Computed values

tetragonal KLiHI (P4mm, tetragonal), (100)-plane biaxial strain: +3%, cell clamped out of plane; MS2; calculated electronic band gap: 4.18 eV
tetragonal PbTiO3 (P4mm), at 8 GPa; AM05; calculated electronic band gap: 1.57 eV
AlYO3 (P3m1); HSE06@PBE; calculated electronic band gap: 4.62 eV
rhombohedral GaAlO₃ (R-3, rhombohedral); HSE06@PBE; calculated electronic band gap: 5.92 eV [measured: GaAlO3 (alloy, R-3c): band gap = 6.45 eV (film, XPS energy-loss onset)]
monoclinic InGaO₃ (C2/m, monoclinic); HSE06@PBE; calculated electronic band gap: 3.03 eV [measured: band gap = 3.3 eV (β-Ga2O3 type, approximate)]
rhombohedral Bi₈Te₉ (R-3m, rhombohedral), (0001)-plane biaxial strain: -1%; B3LYP (remark: doubtful); calculated electronic band gap: 0.30 eV
rhombohedral MgSnO₃ (R3m, rhombohedral); PW91; calculated electronic band gap: 0.71 eV [measured: MgSnO3 (phase not stated): optical gap = 3.38 eV (film, direct allowed, spray-deposited from 1:1 Mg:Sn solution, annealed at 500 C, Tauc plot)]
Pb3HfNb2O9 (Cmmm), -1.2% biaxial strain in the (001) plane; DFT (PBE); calculated electronic band gap: 0.00 eV
tetragonal Ba₂ZrSnO₆ (P4/mmm, tetragonal); GW (G0W0 from PBE); calculated electronic band gap: 5.08 eV [measured: BaZr0.5Sn0.5O3 (alloy, Pm-3m): band gap = 4.2 eV (UV-vis diffuse reflectance at room temperature)]
Si2N2O (Cmc21), -3% biaxial strain in the (010) plane; r2SCAN meta-GGA; calculated electronic band gap: 5.94 eV
monoclinic GeSi₂N₄ (P2₁/m, monoclinic), (001)-plane biaxial strain: +3%, cell clamped out of plane; GFN1-xTB (tight binding); calculated electronic band gap: 3.03 eV
cubic ZnTiAg₂ (Fm-3m, cubic), lattice parameters set to ZnTiPt₂ values; r2SCAN+SOC; calculated electronic band gap: 0.00 eV
trigonal InGa₇Se₈ (P3m1, trigonal), [1-100]–[0001] shear strain: +3.6%; r2SCAN+rVV10; calculated electronic band gap: 1.22 eV
cubic KF (Fm-3m, cubic); HSE06@PBE; calculated electronic band gap: 8.08 eV [measured: band gap = 11.0 eV (NaCl structure, approximate value)]
AuInTe2 (P-6m2), at 1 GPa; DFT-LDA; calculated electronic band gap: 0.00 eV
monoclinic InGa₂Al₃Sb₆ (Cm, monoclinic); PBE0@PBE; calculated electronic band gap: 1.87 eV
tetragonal KYBiTaO₆ (P4mm, tetragonal); LAK; calculated electronic band gap: 1.95 eV
CoNiAl (P3m1); WC; calculated electronic band gap: 0.00 eV
tetragonal AlNbO₄ (P-4m2, tetragonal), lattice parameters set to GaNbO₄ values; DFT (PBEsol); calculated electronic band gap: 2.18 eV
B20 MnSi (P213); WC; calculated electronic band gap: 0.00 eV [measured: band gap = 0 eV (a metal, no gap)]
hexagonal HfTiC₂ (P-6m2, hexagonal); DFT (PBE); calculated electronic band gap: 0.00 eV
CaCl2-type CaBr2 (Pnnm); HSE06@PBE; calculated electronic band gap: 5.97 eV
cubic perovskite LaAlO₃, (111)-plane biaxial strain: +2%; GW (G0W0 from PBE); calculated electronic band gap: 4.65 eV [measured: unstrained LaAlO3 (R-3c): band gap = 5.6 eV (single crystal, optical measurement)]
Na5MnO4 (Pmn21), spins ferromagnetic; TPSS; calculated electronic band gap: 1.10 eV
trigonal W₂Mo₂Se₅Te₃ (P3m1, trigonal), [11-20]–[1-100] shear strain: +1.2%; DFT-LDA; calculated electronic band gap: 0.24 eV
FeAsS (P21/c), -1.5% biaxial strain in the (100) plane; HSEsol (remark: doubtful); calculated electronic band gap: 1.37 eV [measured: unstrained FeAsS (P21/c): band gap = 0.78 eV]
ScTaO4 (P-4m2), at 6 GPa; DFT (PBEsol); calculated electronic band gap: 2.53 eV
tetragonal LaLuAl₂O₆ (P4/mmm, tetragonal), at 4.5 gigapascals; HSE06@PBE; calculated electronic band gap: 4.93 eV
wurtzite AlSb (P6₃mc, hexagonal), (0001)-plane biaxial strain: -3%; DFT-LDA; calculated electronic band gap: 0.84 eV [measured: unstrained AlSb (phase not stated): band gap = 1.6 eV (indirect, conduction minimum near X)]
orthorhombic W₃VS₈ (Pmm2, orthorhombic), [001]–[100] shear strain: +3.6%; DFT (PBE); calculated electronic band gap: 0.00 eV
orthorhombic WMoSe₂Te₂ (Imm2, orthorhombic), [001] axis strained by +3%, remaining dimensions unchanged; DFT (PBE); calculated electronic band gap: 0.57 eV
trigonal Sc₂Ge₂Se₅ (P-3m1, trigonal); GW (G0W0 from PBE); calculated electronic band gap: 1.16 eV